{"compound": "SnCdSeTe", "space_group": "R3m", "system": "(11-20) surface, 6.4 Å film", "method": "r²SCAN", "calculated band gap [eV]": 1.62}
{"compound": "calcite-type indium orthoborate", "measured": "band gap = 5.4 eV (powder)", "method": "GW (G₀W₀@PBE)", "calculated band gap [eV]": 4.94}
{"compound": "trigonal ordered Mg0.25Zn0.75S", "space_group": "P3m1, No. 156", "system": "(11-20) face, 7.7 Å film", "measured": "Mg0.25Zn0.75S (alloy, P63mc): band gap = 3.95 eV (film, 300 K, optical transmission)", "method": "RPBE", "calculated band gap [eV]": 3.35}
{"compound": "orthorhombic ordered Sn0.5Ge0.5O2", "space_group": "Cmmm, No. 65", "system": "(100) face, 9.8 Å film", "method": "PBE0@PBE", "calculated band gap [eV]": 2.67}
{"compound": "monoclinic Bi4PO4Cl", "space_group": "C2/m, No. 12", "system": "(010) face, 7.8 Å film", "method": "WC", "calculated band gap [eV]": 1.00}
{"compound": "rhombohedral bismuth phosphide (BiP)", "space_group": "R3m, No. 160", "system": "(11-20) face, 12.2 Å film", "method": "PBE+D3(BJ)", "calculated band gap [eV]": 0.17}
{"compound": "rhombohedral Al2NP", "space_group": "R3m, No. 160", "system": "(11-20) face, 6.9 Å film", "method": "HSE06", "calculated band gap [eV]": 2.23}
{"compound": "cubic indium (In)", "space_group": "Fm-3m, No. 225", "system": "(110) face, 6.8 Å film", "measured": "bulk In (I4/mmm): band gap = 0 eV (a metal, no gap)", "method": "BLYP", "calculated band gap [eV]": 0.00}
{"compound": "alpha-quartz silicon dioxide", "system": "(0001) face, 12.7 Å film", "measured": "bulk SiO2 (quartz, P3121): band gap = 9.0 eV (approximate)", "method": "PBEsol", "calculated band gap [eV]": 3.71}
{"compound": "zinc-blende cadmium sulphide", "space_group": "F-43m, No. 216", "system": "(110) face, 12.6 Å film", "measured": "bulk CdS (F-43m): band gap = 2.5 eV", "method": "HSE06@PBE", "calculated band gap [eV]": 2.33}
{"compound": "MgPbO2", "space_group": "P4mm", "system": "sheet, 1 layer", "method": "PBE0@PBE", "calculated band gap [eV]": 3.82}
{"compound": "trigonal Cr2AgRb3O8", "space_group": "P-3m1, No. 164", "method": "vdW-DF-cx", "calculated band gap [eV]": 2.47}
{"compound": "monoclinic In2ScYN4", "space_group": "C2/m, No. 12", "method": "PBEsol", "calculated band gap [eV]": 1.87}
{"compound": "GaLi2PTe", "system": "(110)-cut slab, about 10 Å thick (on the ordered crystal's own axes), with Ag for the outermost Li", "method": "PBE", "calculated band gap [eV]": 0.00}
{"compound": "brookite titania", "space_group": "Pbca, No. 61", "system": "(010) face, 4.6 Å film", "measured": "bulk TiO2 (brookite, Pbca): band gap = 3.2 eV (direct)", "method": "HSE06", "calculated band gap [eV]": 5.01}
{"compound": "monoclinic AlIn2Cu3O6", "space_group": "C2/m, No. 12", "method": "LDA", "calculated band gap [eV]": 0.50}
{"compound": "InAs", "system": "(110) film, about 9 Å thick, with P for the outermost As", "method": "PBE0@PBE", "calculated band gap [eV]": 2.13}
{"compound": "monoclinic lanthanum yttrium oxide (LaYO3)", "space_group": "C2/m, No. 12", "system": "(010) face, 3.8 Å film", "method": "HSE06@PBE", "calculated band gap [eV]": 4.23}
{"compound": "WSSe", "space_group": "R3m", "measured": "WSSe (R3m): optical gap = 1.77 eV (film, 1 layer, 295 K, micro-photoluminescence peak)", "method": "HSE06", "calculated band gap [eV]": 1.36}
{"compound": "zinc-blende gallium(III) nitride", "system": "(110) face, 11.3 Å film", "measured": "bulk GaN (cubic, F-43m): band gap = 3.3 eV", "method": "WC", "calculated band gap [eV]": 1.63}
{"compound": "trigonal V2ZrO6H2", "space_group": "P-3m1, No. 164", "system": "two-dimensional structure, 2 layers", "method": "HSE03", "calculated band gap [eV]": 3.97}
{"compound": "α-quartz germania", "system": "(0001) face, 9.5 Å film", "measured": "bulk GeO2 (hexagonal, quartz type, P3121): band gap = 6.6 eV", "method": "HSE06@PBE", "calculated band gap [eV]": 5.43}
{"compound": "tetragonal In2PN", "space_group": "P-4m2, No. 115", "method": "PBE0", "calculated band gap [eV]": 0.00}
{"compound": "orthorhombic zirconium dioxide (ZrO2)", "space_group": "Pca21, No. 29", "system": "(100) face, 5.3 Å film", "measured": "bulk ZrO2 (phase not stated): band gap = 5.8 eV (indirect)", "method": "HSE06@PBE", "calculated band gap [eV]": 5.63}